{"formula": "Mg5ZnO6", "sg": "P4/mmm", "case": "at 1.5 GPa", "xc": "r2SCAN0", "theoretical bandgap energy [eV]": 5.99}
{"formula": "GaAlN2", "sg": "P-4m2, #115", "case": "+1.6% biaxial strain in the (001) plane", "xc": "QSGW", "remark": "doubtful: the differences between the cells may be largely numerical noise or rounding", "theoretical bandgap energy [eV]": 4.82}
{"formula": "YPd", "sg": "Cmcm, #63", "case": "on the lattice of YNi", "xc": "r2SCAN meta-GGA", "theoretical bandgap energy [eV]": 0.00}
{"formula": "BaSrS2O6", "sg": "R-3", "xc": "r2SCAN+D4", "theoretical bandgap energy [eV]": 4.96}
{"formula": "K3RbI4", "sg": "Cmmm, #65", "xc": "DD-RSH-CAM", "theoretical bandgap energy [eV]": 6.57}
{"formula": "Ti2Si", "sg": "P63/mmc, #194", "xc": "HISS", "theoretical bandgap energy [eV]": 0.00}
{"formula": "Ni2GaGe", "sg": "P63/mmc", "xc": "AM05", "theoretical bandgap energy [eV]": 0.00}
{"formula": "Cs2BaSrF6", "sg": "Fm-3m, #225", "xc": "DD-RSH-CAM", "theoretical bandgap energy [eV]": 11.64}
{"formula": "KNa2P", "sg": "Pmmn, #59", "xc": "HSE03", "theoretical bandgap energy [eV]": 0.72}
{"formula": "Mo6RuCo", "sg": "Pm-3, #200", "xc": "DFT (PBEsol)", "theoretical bandgap energy [eV]": 0.00}
{"formula": "YScIn2N4", "sg": "P2/m, #10", "xc": "mBEEF", "theoretical bandgap energy [eV]": 2.20}
{"formula": "Ta3ZrTi2N6", "sg": "P4/mmm, #123", "xc": "DFT (PBEsol)", "theoretical bandgap energy [eV]": 0.00}
{"formula": "TiRh2Ga", "sg": "P4/mmm", "xc": "DFT (PBEsol)", "theoretical bandgap energy [eV]": 0.00}
{"formula": "In2BP3", "sg": "I-4m2, #119", "case": "-1.5% biaxial strain in the (001) plane", "xc": "M11", "theoretical bandgap energy [eV]": 5.41}
{"formula": "CuMg3Zn2", "sg": "Amm2", "case": "on the lattice of AgMg3Zn2", "xc": "HSE06 hybrid DFT", "theoretical bandgap energy [eV]": 0.00}
{"formula": "Rb2CaThO4", "sg": "P2/m, #10", "xc": "HISS", "theoretical bandgap energy [eV]": 5.25}
{"formula": "TiRuAl4", "sg": "Cmmm", "xc": "HSE06 hybrid DFT", "theoretical bandgap energy [eV]": 0.00}
{"formula": "Mg3Zn2O5", "sg": "I4/mmm", "case": "at 6 GPa", "xc": "GW (G0W0@PBEsol)", "theoretical bandgap energy [eV]": 4.32}
{"formula": "BeCd3Te4", "sg": "P3m1", "xc": "DFT (PBEsol)", "theoretical bandgap energy [eV]": 0.97}
{"formula": "AuBeAs", "sg": "P63mc, #186", "xc": "DFT (PBEsol)", "theoretical bandgap energy [eV]": 0.00}
{"formula": "PtPdNi2", "sg": "Cmmm", "xc": "DFT (PBEsol)", "theoretical bandgap energy [eV]": 0.00}
{"formula": "AuPd2", "sg": "Fm-3m, #225", "xc": "DFT (PBEsol)", "theoretical bandgap energy [eV]": 0.00}
{"formula": "LaScAl2", "sg": "Fm-3m, #225", "case": "on the lattice of LaScZn2", "xc": "HSE06 hybrid DFT", "theoretical bandgap energy [eV]": 0.00}
{"formula": "K2PbI4", "sg": "C2/m, #12", "case": "on the lattice of Rb2PbI4", "xc": "HSE06 hybrid DFT", "theoretical bandgap energy [eV]": 3.12}
{"formula": "Zn2Hg2SeTe3", "sg": "P3m1", "xc": "HSE06 hybrid DFT", "theoretical bandgap energy [eV]": 0.38}
{"formula": "Ga5PBi3Sb", "sg": "R3m, #160", "xc": "r2SCAN+SOC", "theoretical bandgap energy [eV]": 0.00}
{"formula": "Ga2Te5", "sg": "I4/m, #87", "case": "+2.4% biaxial strain in the (001) plane, other dimensions held", "xc": "WC", "theoretical bandgap energy [eV]": 0.86, "experimental value": "Ga2Te5 (I4/m): smallest direct gap = 1.36 eV (film, optical absorption corrected for scattering)"}
{"formula": "Rb3KH4", "sg": "Pm-3m, #221", "xc": "DD-r2SCANH", "theoretical bandgap energy [eV]": 5.31}
{"formula": "Mg3HfPd4", "sg": "P4/mmm, #123", "xc": "HSEsol", "theoretical bandgap energy [eV]": 0.00}
{"formula": "YPd5Si", "sg": "P4/mmm, #123", "xc": "HSE06 hybrid DFT", "theoretical bandgap energy [eV]": 0.00}
{"formula": "Cs2TeCl4I2", "sg": "I4/mmm, #139", "case": "at 1.5 GPa", "xc": "DD-RSH-CAM", "theoretical bandgap energy [eV]": 2.72}
{"formula": "MoPd4", "sg": "I4/m, #87", "xc": "DFT-LDA", "theoretical bandgap energy [eV]": 0.00}